{"formula": "Cu12As4S13 tennantite", "case": "biaxially strained by +2% in the (001) plane", "xc": "PBEsol", "volume per atom [Å3/atom]": 17.7, "experiment": "unstrained Cu12As4S13 (I-43m): volume = 18.24 Å³/atom (diffraction)"}
{"formula": "monoclinic Cd4 S1 Se1 Te2", "sg": "#6", "case": "biaxially strained by +3% in the (001) plane", "xc": "PET-OMat-S (machine-learned potential)", "volume per atom [Å3/atom]": 33.0}
{"formula": "Ni2SSe", "sg": "P-6m2", "xc": "PBE", "volume per atom [Å3/atom]": 14.6}
{"formula": "orthorhombic C14 Ge1 Si1", "sg": "#44", "case": "biaxially strained by +3% in the (001) plane", "xc": "GFN1-xTB (tight binding)", "volume per atom [Å3/atom]": 7.4}
{"formula": "orthorhombic Al1 Ga3 Sb4", "sg": "#25", "case": "ε_[010] = +0.75%, uniaxial", "xc": "PET-MAD-S 1.6+D3(BJ) (machine-learned potential)", "volume per atom [Å3/atom]": 28.7}
{"formula": "monoclinic Ge4 Ni3 Pd1", "sg": "#6", "xc": "PBE", "volume per atom [Å3/atom]": 14.5}
{"formula": "orthorhombic Fe3 Ru1 W2", "sg": "#40", "case": "biaxially strained by -0.5% in the (010) plane", "xc": "PBEsol", "volume per atom [Å3/atom]": 12.4}
{"formula": "cubic K2 O4 Zn1 Zr1", "sg": "#216", "xc": "PET-MAD-S 1.6 (machine-learned potential)", "volume per atom [Å3/atom]": 21.8}
{"formula": "AlTa3Co8", "sg": "P3m1", "xc": "LDA", "volume per atom [Å3/atom]": 11.7}
{"formula": "monoclinic Ag1 Eu1 S3 Sb1", "sg": "#14", "xc": "PBE+U", "volume per atom [Å3/atom]": 25.4}
{"formula": "orthorhombic Ge1 Ti1 Zr1", "sg": "#63", "case": "biaxially strained by -2.4% in the (001) plane", "xc": "RPBE", "volume per atom [Å3/atom]": 18.3}
{"formula": "TaSi2CGe2", "sg": "Cm", "xc": "PET-OMAD-S (machine-learned potential)", "volume per atom [Å3/atom]": 16.8}
{"formula": "cubic Ni2 Si1 Ta3", "sg": "#227", "xc": "PBE", "volume per atom [Å3/atom]": 14.6}
{"formula": "rhombohedral C1 Hf2 N4 Zr3", "sg": "#166", "xc": "SevenNet-l3i5 (machine-learned potential)", "volume per atom [Å3/atom]": 12.2}
{"formula": "wurtzite CdO", "sg": "P63mc", "xc": "PET-OMAD-S (machine-learned potential)", "volume per atom [Å3/atom]": 16.2, "experiment": "CdO (Fm-3m): volume = 12.94 Å³/atom (diffraction)"}
{"formula": "tetragonal TlSe", "xc": "PET-OMat-S (machine-learned potential)", "volume per atom [Å3/atom]": 30.4, "experiment": "volume = 28.02 Å³/atom (diffraction)"}
{"formula": "tetragonal Ca1 Si2 Tl2", "sg": "#99", "case": "biaxially strained by +0.5% in the (110) plane", "xc": "PBE", "volume per atom [Å3/atom]": 30.2}
{"formula": "hexagonal Fe1 Nb1 Se4", "sg": "#187", "xc": "rev-vdW-DF2", "volume per atom [Å3/atom]": 20.3}
{"formula": "orthorhombic NaH2AlCO5", "sg": "#74", "case": "ε_[001] = -1%, uniaxial", "xc": "PBEsol", "volume per atom [Å3/atom]": 9.7, "experiment": "unstrained NaH2AlCO5 (Imma): volume = 9.84 Å³/atom (diffraction)"}
{"formula": "Pb2ZrTiO6", "sg": "P4/mmm", "xc": "LDA", "volume per atom [Å3/atom]": 12.9}
{"formula": "hexagonal As1 Cl1 Cu2", "sg": "#187", "case": "pressure: 8 GPa", "xc": "PBE+D3(BJ)", "volume per atom [Å3/atom]": 17.2}
{"formula": "AlTiCN", "sg": "R3m", "xc": "PET-MAD-S 1.6 (machine-learned potential)", "volume per atom [Å3/atom]": 9.3}
{"formula": "rhombohedral Ag1 As1 Cl1 Ni1", "sg": "#160", "xc": "PBEsol", "volume per atom [Å3/atom]": 17.7}
{"formula": "trigonal Ga1 N2 Sc1", "sg": "#156", "xc": "PET-MAD-S 1.6 (machine-learned potential)", "volume per atom [Å3/atom]": 12.9}